First-principles data

At the MACE-MPA-0 (machine-learned potential) level, Hf2PdP2 (hafnium palladium phosphide) (P6_3/mmc) (remark: without LO-TO splitting) shows a highest-frequency Γ mode without LO–TO splitting of 388 cm^-1.

At the DFT-r2SCAN level, MnFeNi2 intermetallic (R3m) (remark: doubtful; without LO-TO splitting) shows a highest-frequency Γ mode without LO–TO splitting of 307 cm^-1.

At the DFT-PBEsol level, HfAgCuIn (F-43m) (remark: without LO-TO splitting) shows a highest-frequency Γ mode without LO–TO splitting of 154 cm^-1.

According to DFT-PBEsol, PtPd5GeSi2 (Amm2) (remark: without LO-TO splitting) has a highest-frequency Γ mode without LO–TO splitting of 382 cm^-1.

According to PET-OMat-S (machine-learned potential), Ti6IrCo (I4/mmm) (remark: without LO-TO splitting) has a highest-frequency Γ mode without LO–TO splitting of 271 cm^-1.

When BiNbO4 (Pnna) is measured, the highest zone-centre phonon is 894 cm⁻¹ (powder, Raman scattering at room temperature). At the DFT-PBEsol level, BiNbO4 (bismuth niobium oxide) (Cmc2_1) (remark: without LO-TO splitting) shows a highest-frequency Γ mode without LO–TO splitting of 857 cm^-1.

According to PET-OMat-S (machine-learned potential), SrCaNi3 (P3m1) (remark: without LO-TO splitting) has a highest-frequency Γ mode without LO–TO splitting of 269 cm^-1.

At the SevenNet-0+D3(BJ) (machine-learned potential) level, Hf2ZrSn2S10 (Cm) (remark: without LO-TO splitting) shows a highest-frequency Γ mode without LO–TO splitting of 324 cm^-1.

According to DFT (LDA), Cs2MgBr4 (cesium magnesium bromide) (I4/mmm) (remark: without LO-TO splitting) has a highest-frequency Γ mode without LO–TO splitting of 230 cm^-1.

At the DFT-PBEsol level, K2SnBr4 (C2/m) (remark: without LO-TO splitting) shows a highest-frequency Γ mode without LO–TO splitting of 136 cm^-1.

At the DFT (LDA) level, Fe3As (Pm-3m) (remark: doubtful; without LO-TO splitting) shows a highest-frequency Γ mode without LO–TO splitting of 279 cm^-1.

At the DFT-PBEsol level, Co2Ni3As2 (cobalt nickel arsenide) (Ibam) (remark: without LO-TO splitting) shows a highest-frequency Γ mode without LO–TO splitting of 340 cm^-1.

At the DFT-PBEsol level, MgY2Sc intermetallic (P4/mmm) (remark: without LO-TO splitting) shows a highest-frequency Γ mode without LO–TO splitting of 218 cm^-1.

According to DFT-r2SCAN, In2GaAs2Sb (P-3m1) (remark: without LO-TO splitting) has a highest-frequency Γ mode without LO–TO splitting of 146 cm^-1.

At the DFT-PBEsol level, Pt2AgB (platinum silver boride) (R3m) (remark: without LO-TO splitting) shows a highest-frequency Γ mode without LO–TO splitting of 483 cm^-1.

At the DFT-PBEsol level, Zn5S2SeTe2 (R3m) (remark: without LO-TO splitting) shows a highest-frequency Γ mode without LO–TO splitting of 324 cm^-1.

At the PET-OMat-S (machine-learned potential) level, Mn2Co4Ga2C (I4/mmm) (remark: without LO-TO splitting) shows a highest-frequency Γ mode without LO–TO splitting of 659 cm^-1.

According to SevenNet-l3i5 (machine-learned potential), Hf5SnSb2 (I4/mcm) (remark: without LO-TO splitting) has a highest-frequency Γ mode without LO–TO splitting of 210 cm^-1.

At the PET-OMAD-S (machine-learned potential) level, MoIr2Al intermetallic (P4/mmm) (remark: without LO-TO splitting) shows a highest-frequency Γ mode without LO–TO splitting of 369 cm^-1.

According to DFT-PBEsol, Ti4SnC2Se (P-6m2) (remark: without LO-TO splitting) has a highest-frequency Γ mode without LO–TO splitting of 617 cm^-1.

At the PET-OMAD-S (machine-learned potential) level, Hf4ZrC2N3 (C2/m) (remark: without LO-TO splitting) shows a highest-frequency Γ mode without LO–TO splitting of 640 cm^-1.

At the DFT-PBEsol level, Mg4IrCu intermetallic (P4/mmm) (remark: without LO-TO splitting) shows a highest-frequency Γ mode without LO–TO splitting of 345 cm^-1.

At the DFT-PBEsol level, Co8Al intermetallic (I4/mmm) (remark: without LO-TO splitting) shows a highest-frequency Γ mode without LO–TO splitting of 340 cm^-1.

At the DFT-PBEsol level, Zr4NbZn5 (P4/mmm) (remark: without LO-TO splitting) shows a highest-frequency Γ mode without LO–TO splitting of 215 cm^-1.